Calculated properties

At the r2SCAN with the gap of G₀W₀@r2SCAN, with independent particles level, tetragonal ZnGa₂GeN₄ in I-42m (gap: G0W0, wavelength: 532, height: 106) shows a largest principal refractive index at 532 nm of 2.31.
At the r²SCAN level, trigonal CrMnSb₂ in P-3m1 shows a shear modulus of 37 GPa and an elastic modulus of 93 GPa.
At the r²SCAN level, tetragonal Cd₃BeTe₄ in I-42m shows a bulk modulus B0 of 44 GPa.
At the r2SCAN+U level, the (111) surface of tetragonal SrTiO3 in I4/mcm shows a surface energy per unit area of 1.2 J/m2.
At the r²SCAN level, tetragonal RbAg₂PO₄ in I-42m shows a bulk modulus B0 of 69 GPa.
According to HSE06, monoclinic ordered SnSe₀.₇₅S₀.₂₅ in Pm has a computed Eg (direct) of 1.35 eV. As measured, SnSe0.75S0.25 (alloy, Pnma) has a band gap of 0.99 eV (77 K).
According to r²SCAN, HoHfB4 in P6/mmm has a volume of 11 A^3/atom.
According to Boltzmann equation in r2SCAN, PbTi2O6 in C2/m has a coherence fraction κC/(κP + κC) at room temperature from r2SCAN BTE calculations of 8.79 %, a r2SCAN anisotropy ratio (max/min) of the lattice thermal conductivity κL at room temperature of 1.5, a lattice thermal conductivity along the least conductive direction at room temperature (r2SCAN) of 4.77 W/m·K, a r2SCAN average phonon linewidth-to-frequency ratio at room temperature of 3.1 % and an average lattice thermal conductivity at room temperature from the Boltzmann transport equation with r2SCAN of 5.71 W/m·K.
According to r²SCAN, the (211) tetragonal B₂AsP surface in I-42d (remark: may be polar) has a surface energy per unit area of 1.9 J/m2.
At the r2SCAN+U level, cubic HgFe₂O₄ in Fd-3m shows a computed Eg (direct) of 1.41 eV.
According to G₀W₀@r2SCAN, perovskite SrHfS₃ has a G0W0 onset of fast impact ionisation for electrons of 6.3 eV, a computed G0W0 quasiparticle gap used in the ionisation rate calculation of 2.67 eV and an electron lifetime τ(Ec + 15 eV) from G_0W_0 of 0.59 fs.
According to a photodiode's simulation (drift-diffusion, with HSE06's gap and AMSET on r2SCAN's bands), orthorhombic Ac₃AlS₆ in Cmc2₁ has a bandwidth × quantum efficiency of 0.00 GHz.